RPBE run on MgSiN2 (magnesium silicon nitride) (R3m), carbon dopant on a nitrogen site (C_N) (4-fold site), 25% C doping finished: computed HOMO-LUMO energy gap ΔEHL = 0.000 eV
GGA-PBE run on ilmenite cadmium metastannate (R-3) finished: computed largest spacing between adjacent energy levels near the Fermi level = 0.932 eV, computed HOMO-LUMO energy gap ΔEHL = 0.932 eV [experiment: band gap = 3.07 eV (ilmenite)]
GGA-PBEsol run on InGa3As3Sb (Cm), (010) surface plane, 6.3 Å thick film finished: VBM depth below vacuum = 4.93 eV
GGA-PBEsol run on Zr3CN2 (P-3m1), hafnium dopant on a zirconium site (Hf_Zr) (next to 3 C and 3 N), 1 of 12 replaced finished: unit-cell edge length a = 3.251 angstrom, unit-cell parameter c = 7.933 angstrom, mean dopant-site bond length (CN = 6) = 2.286 angstrom, change in cell volume per atom = -0.353 %
optB86b-vdW run on Ge2STe (Cm), (010) surface plane, 11.9 Å thick film finished: computed band gap Eg = 0.71 eV
GGA-PBEsol run on W3AlC2 (P63/mmc) finished: density of electronic states g(E) within roughly 0.4 eV on either side of the Fermi level = 0.635 states/eV per atom
GGA-PBE run on zinc-blende SnC (F-43m) finished: computed smallest valence-to-conduction band gap at the same k-point = 0.641 eV
HSE06@PBE run on Sr2PdO3 (Immm), (001) surface plane, 12.7 Å thick film finished: VBM depth below vacuum = 4.09 eV
r²SCAN run on W3MoS4Te2Se2 (Pm) (remark: doubtful: it includes the strain energy of another functional's geometry) finished: alloy formation enthalpy from the Pm parent compounds W3MoS4Se4 and W3MoS4Te4 = -0.370 meV atom⁻¹
GGA-PBEsol run on TiNbCN (R3m), (11-20) surface plane, 4.6 Å thick film finished: surface energy = 3.26 J m-2
GGA-PBE run on PtSeTe (P-3m1) (remark: doubtful: it includes the strain energy of another functional's geometry) finished: formation energy per atom = -0.32 eV per atom
GGA-PBEsol run on TiAl2, (010) film, thickness ≈ 12 Å, Co substituted for the outermost Al finished: avg. NN distance rNN = 2.613 angstrom, separation of the outermost nuclei along the surface normal = 9.954 angstrom, first-neighbor distance from a substitutional site to the film's host atoms = 2.470 angstrom
GGA-PBE run on In5P2As2Sb (I-4m2), (100) surface plane, 4.3 Å thick film (remark: doubtful: it includes the strain energy of another functional's geometry) finished: surface energy = 0.40 J m-2
GGA-PBEsol run on Al2CTe (R3m), (11-20) surface plane, 7.3 Å thick film finished: avg. NN distance rNN = 2.092 angstrom, slab thickness between the outermost nuclei = 6.569 angstrom, minimum distance between any two atoms = 1.860 angstrom
SevenNet-l3i5+D3(BJ) (machine-learned potential) run on Sn5ZnO6 (Pm) finished: bulk modulus B0 = 33 GPa
GGA-PBE run on ThCr2Si2-type LaPd2As2, (100) surface plane, 10.6 Å thick film finished: vacuum work function = 3.76 eV
PET-OMAD-S+D3(BJ) (machine-learned potential) run on ZnSiN2 (zinc silicon nitride) (R3m) finished: single-crystal elastic constant C44 = 73.42 GPa
vdW-DF2 run on CoNi4Si10 (C2/m), (100) surface plane, 11.0 Å thick film finished: density of electronic states g(E) within roughly 0.2 eV on either side of the Fermi level = 0.377 states/eV per atom
PET-OMAD-S (machine-learned potential) run on ZrPtGe2 (Pmn21), (100) surface, 8.2 Å film finished: surface energy = 1.37 J m-2
r²SCAN run on ThB6 (Pm-3m) finished: mean atomic volume = 9.9 Å3/atom [experiment: volume = 9.94 Å³/atom (diffraction)]
r²SCAN run on Ru2Pt (C2/m) finished: density of electronic states g(E) within roughly 0.2 eV on either side of the Fermi level = 0.895 states/eV per atom
GGA-PBEsol run on KCNS (Pbcm), (010) surface, 16.4 Å film finished: VBM depth below vacuum = 5.94 eV
HSE run on tetragonal lead titanate (P4mm), nitrogen dopant on an oxygen site (N_O) (1-fold site), 8.33% N doping finished: computed largest spacing between adjacent energy levels near the Fermi level = 2.535 eV, computed HOMO-LUMO energy gap ΔEHL = 0.000 eV
EAM (force field) run on CoPd2Ni (Pmm2) finished: bulk modulus B0 = 174 GPa
GGA-PBEsol run on WSiC2 (P3m1), phosphorus dopant on a carbon site (P_C) (next to 3 Si and 1 W), 25% P doping finished: density of electronic states g(E) within roughly 0.4 eV on either side of the Fermi level = 0.432 states/eV per atom
GGA-PBEsol run on VAlO3 (R-3), (0001) surface plane, 4.5 Å thick film finished: surface energy = 1.66 J m-2
GGA-PBE run on Pt2GeSi (P21/m), (010) surface plane, 7.3 Å thick film finished: vacuum work function = 4.74 eV
GGA-PBEsol run on Fe3CoIr3In (Pmmm) finished: formation energy per atom = 0.11 eV per atom
revPBE run on WS2, sheet, under -2% of biaxial strain in its plane finished: electron affinity = 3.57 eV
PBE+D3(BJ) run on BiSbTe3 (C2/m) finished: average interlayer spacing = 9.979 angstrom
vdW-DF-C09 run on HfZrO4 (HZO) (I41/a), (110) surface plane, 5.4 Å thick film (remark: doubtful: it includes the strain energy of another functional's geometry) finished: surface energy = 2.06 J m-2
GGA-PBEsol run on Al2O3 (alumina) (R-3), (11-20) surface plane, 4.8 Å thick film finished: avg. NN distance rNN = 1.756 angstrom, slab thickness between the outermost nuclei = 4.107 angstrom, minimum distance between any two atoms = 1.698 angstrom